Within r²SCAN, Pt3Ti2 [C2/m] is found to have a density of states within about 0.2 eV of the Fermi level of 0.802 states/eV per atom.
InB2N3 [P3m1] was studied in r²SCAN, where its volume equals 8.8 Å³/atom.
Within r²SCAN, InCdRbBr6 [P312] (using the RbCdInCl6 cell parameters) is found to have a calculated smallest direct gap of 3.376 eV.
When Sb2Se2Te (R3m) is measured, the volume is 28.79 Å³/atom (diffraction). Sb2Se2Te [R-3m] was studied in vdW-DF3-opt1, where its volume equals 28.3 Å³/atom.